DFT results

Crystal; Symmetry; Case; experiment; Theory; Remark; Result
Nb₂WO₆ (niobium tungsten oxide); P4₂/mnm, #136; -; -; PET-OMat-S (machine-learned potential); -; bulk modulus B_0 229 GPa
CaCuSe₂ (calcium copper selenide); P4/mmm, #123; -; -; DFT (PBE); -; softest optical mode frequency at q = 0 (negative if unstable) -36.99 cm⁻¹
γ-silicon nitride; Fd3̄m, #227; -0.75% biaxial strain in the (001) plane; -; r2SCAN meta-GGA; doubtful; m_h* (harmonic average over directions) 0.857 mₑ
CuAu-ordered GaInSb₂; -; +0.8% uniaxial strain along [100]; -; DFT (PBEsol); without LO-TO splitting; highest-frequency Γ mode without LO–TO splitting 201 cm⁻¹
La-Sn compound La₂Sn; P6₃/mmc, #194; on the lattice of La2Pb; -; DFT (PBE); -; "average nearest-neighbor distance ⟨d_NN⟩ 3.377 angstrom; average nearest-neighbor distance at the 11-coordinate Sn site 3.587 angstrom"
silicon-I; -; -; volume 20.02 Å³/atom (298 K, diffraction); GFN1-xTB (tight binding); -; mean atomic volume 22.0 A^3/atom
WTiS₄ (tungsten titanium sulfide); Imma, #74; at 5 GPa; -; r2SCAN meta-GGA; -; "maximum first-shell S–neighbour separation r_max 2.406 angstrom; volumetric change -6.549 %"
Li4PbSe2I2; P4/mmm; -; -; DFT (PBEsol); -; bulk modulus B_0 26 GPa
Ge₃Si₅; Cm, #8; +1.5% uniaxial strain along [100]; -; Tersoff (force field); without LO-TO splitting; highest-frequency Γ mode without LO–TO splitting 508 cm⁻¹
W₄Mo₃N₇ (tungsten molybdenum nitride); P6̄m2, #187; +2.4% biaxial strain in the (11-20) plane; -; DFT (PBE); -; calculated bandgap energy 0.00 eV
LiVO2; R-3m; -3% uniaxial strain along [0001]; -; DFT (PBEsol); -; mean atomic volume 8.1 A^3/atom
ζ-Fe2N-type ditungsten carbide; -; +1.6% uniaxial strain along [001]; -; DFT (PBEsol); -; softest optical mode frequency at q = 0 (negative if unstable) 100.9 cm⁻¹
Ir4C; Pm-3m; -; -; LDA (VWN); -; total DOS at the Fermi energy 1.239 states/eV per atom
AuBS₂; P3m1, #156; -; -; DFT (PBE); -; mean atomic volume 16.4 A^3/atom
Cr3Hf2ZrN6; Amm2; -; -; r2SCAN meta-GGA; -; "electronic density of states near the Fermi level (within about 0.4 eV) 0.277 states/eV per atom; spin polarisation in the vicinity of the Fermi level 14.44 %; highest spin magnetic moment among all atomic sites 2.877 μB"
Ti-Re compound TiRe; Cmmm, #65; -; -; revTPSS; -; "electronic density of states near the Fermi level (within about 0.2 eV) 0.929 states/eV per atom; average Fermi velocity 4.807 10⁵ m/s"